{"formula": "rhombohedral SiTe", "sg": "R3m", "xc": "GGA-PBE", "calculated band gap Eg [eV]": 0.0, "measured": "SiTe (amorphous): optical gap 1.24 eV (mobility edge to mobility edge transition, pump-probe reflectivity)"}
{"formula": "PbI2", "sg": "Fm-3m", "xc": "r²SCAN+rVV10", "volume [Å³ per atom]": 40, "measured": "PbI2 (R-3m): volume 41.84 Å³/atom (diffraction)"}
{"formula": "NaCaTiF6", "sg": "P-31c", "xc": "r²SCAN", "formation energy per atom [eV atom⁻¹]": -3.7}
{"formula": "α-VSr2O4", "sg": "I4/mmm", "xc": "HSE", "volume [Å³ per atom]": 13, "measured": "volume 13.22 Å³/atom (diffraction)"}
{"formula": "Mn3Co", "sg": "Immm", "xc": "r²SCAN", "density ρ [g/cm3]": 7.18, "atomisation energy per atom [eV atom⁻¹]": 3.73, "Fermi-level density of states [per eV per atom]": 0.489}
{"formula": "hexagonal CrBe2N3", "sg": "P63/mmc", "xc": "r²SCAN", "formation energy per atom [eV atom⁻¹]": -0.7}
{"formula": "fluorite-type YH2", "xc": "r²SCAN", "density ρ [g/cm3]": 4.29, "decomposition energy ΔEd (compound minus competing phases) [meV per atom]": -27, "atomisation energy per atom [eV atom⁻¹]": 3.73, "Fermi-level density of states [per eV per atom]": 0.22, "measured": "density 4.293 g/cm³ (X-ray)"}
{"formula": "monoclinic WSrBa2O6", "sg": "C2/m", "xc": "G0W0 with spin-orbit coupling", "calculated band gap Eg [eV]": 4.7}
{"formula": "pyrochlore Ti2Lu2O7", "xc": "r²SCAN", "volume [Å³ per atom]": 11}
{"formula": "monoclinic Hg2LiCsBr6", "sg": "C2/m", "xc": "r²SCAN+rVV10", "calculated band gap Eg [eV]": 2.2}
{"formula": "tetragonal Mg2Ba", "sg": "I41/amd", "xc": "GGA-PBE", "formation energy per atom [eV atom⁻¹]": 0.0, "measured": "Mg2Ba (β): formation enthalpy -6.3 kJ/mol, or -0.0218 eV/atom"}
{"formula": "orthorhombic Cu3PS4", "sg": "Pmn21", "xc": "r²SCAN+rVV10", "density ρ [g/cm3]": 4.29, "decomposition energy ΔEd (compound minus competing phases) [meV per atom]": -69, "atomisation energy per atom [eV atom⁻¹]": 3.91}